DFT results

[DFT (r2SCAN)] Pa₂Se₇U₂ in Imm2, orthorhombic: average volume per atom = 25.3 Å3/atom
[DFT (r2SCAN)] La2YAl3 in Cmmm: average volume per atom = 26.2 Å3/atom
[DFT (r2SCAN)] Cu₂Ni₅Zn₂ in C2/m, monoclinic: average volume per atom = 11.1 Å3/atom
[DFT (r2SCAN)] Ag₆Sn₆Y in Immm, orthorhombic: average volume per atom = 22.1 Å3/atom
[r2SCAN+U] LaMoO₆U in P3̄1c, trigonal: average volume per atom = 15.2 Å3/atom
[DFT (r2SCAN)] Ce₃Li₄Se₈Zr in R3̄m, rhombohedral: average volume per atom = 24.2 Å3/atom
[r2SCAN+rVV10] AsBaGa in Cm, monoclinic: average volume per atom = 28.5 Å3/atom
[DFT (r2SCAN)] HoMn₂ in Fd3̄m, cubic: average volume per atom = 19.6 Å3/atom; vs measured: volume = 17.58 Å³/atom (diffraction)
[DFT (r2SCAN)] FeNiPt in C2: average volume per atom = 12.8 Å3/atom
[DFT (r2SCAN)] NaTl3F6 in Fm-3m: average volume per atom = 16.9 Å3/atom
[DFT (r2SCAN)] Ba₃O₉Ru₂Ta in P6₃/mmc, hexagonal: average volume per atom = 13.5 Å3/atom
[DFT (r2SCAN)] ScZr2Pd9 in P4/mmm: average volume per atom = 15.9 Å3/atom
[DFT (r2SCAN)] AlGaTi in I4₁/amd, tetragonal: average volume per atom = 15.6 Å3/atom
[DFT (r2SCAN)] GdCu4Ag in F-43m: average volume per atom = 15.0 Å3/atom
[r2SCAN+U] Cs₃F₆Mo in I4/mmm, tetragonal: average volume per atom = 23.2 Å3/atom
[r2SCAN+U+rVV10] Cl₅Fr₂OW in I4mm, tetragonal: average volume per atom = 30.0 Å3/atom